Computed values

formula; symmetry; theory; theoretical band gap Eg [eV]; expt.
double perovskite Cs2AgInBr6; Fm-3m; HSE06; 1.3; optical gap 2.36 eV (powder, diffuse reflectance)
C12H8ClFN4O7; P-1; HSE06; 2.9; -
Pt1 Sr2 Zn1; Amm2; r2SCAN; 0.0; -
Bi2 Cl1 O4 Tl1; P4/mmm; HSE06; 2.4; -
Cu2Pt(NH3)2(CN)6; P-3m1; HSE06; 3.8; -
Ca3PuN4; C2/m; HSE06; 1.0; -
Cs2HgFeBr6; I4/mmm; r2SCAN+U+rVV10; 1.4; -
C14H14Cu2I2N4; C2/c; HSE06; 2.1; -
Bi1 Ca1 O6 Sr1 Y1; P-4n2; HSE06; 3.8; -
F6 Mg1 Mo1 Rb1; Imma; HSE06; 3.8; -
PdIrVO6; P-31c; HSE06; 0.8; -
F6 K1 Mo1 Zn1; Imma; HSE06; 4.0; -